First-principles data

Formula, Space group, Functional, Remark, Result, experimental value
Sc2ZnS4 thiospinel, -, DD-r2SCANH with spin-orbit coupling, -, calculated band gap 1.82 eV, "optical gap 2.1 eV (at 300 K, by optical measurement)"
Li2Rh, Fm-3m, r²SCAN, -, calculated band gap 0.00 eV, -
TiSc2Na2KSe6, "P-1, No. 2", r²SCAN, the magnetic order is undecided, net moment 0.08 μB/atom, -
Zn3BaO4, "C2221, No. 20", r²SCAN, -, net moment 0.00 μB/atom, -
Be7C2N2, I4/mmm, r²SCAN, -, calculated least direct gap 2.69 eV, -
BeZnMgO3, "P1, No. 1", r²SCAN, -, density 4.30 g/cm³; energy above competing phases 75 meV/atom; cohesive energy 5.04 eV/atom, -
Ni7B, "Cmcm, No. 63", r²SCAN, the magnetic order is undecided, largest atomic moment 0.80 μB; magnetisation 0.00 T; size of the spin polarisation at Fermi level 0.00 %; lead of parallel spins over the best other order -2 meV per magnetic atom, -
Sc6MnNi, Aea2, r²SCAN, -, density 3.63 g/cm³; energy above competing phases 146 meV/atom; cohesive energy 4.01 eV/atom; states at Fermi level 0.95 per eV per atom, -
CrTiSi2, "Pmn21, No. 31", r²SCAN, -, volume 13.9 Å³/atom, -
Ba3WInP4, C2/c, r²SCAN, -, net moment 0.00 μB/atom, -
CrMn4C3, Cmcm, PBEsol, -, volume 8.6 Å³/atom, -
MoEr2O5, "P42/m, No. 84", r²SCAN, 4f moments left out, net moment 0.00 μB/atom, -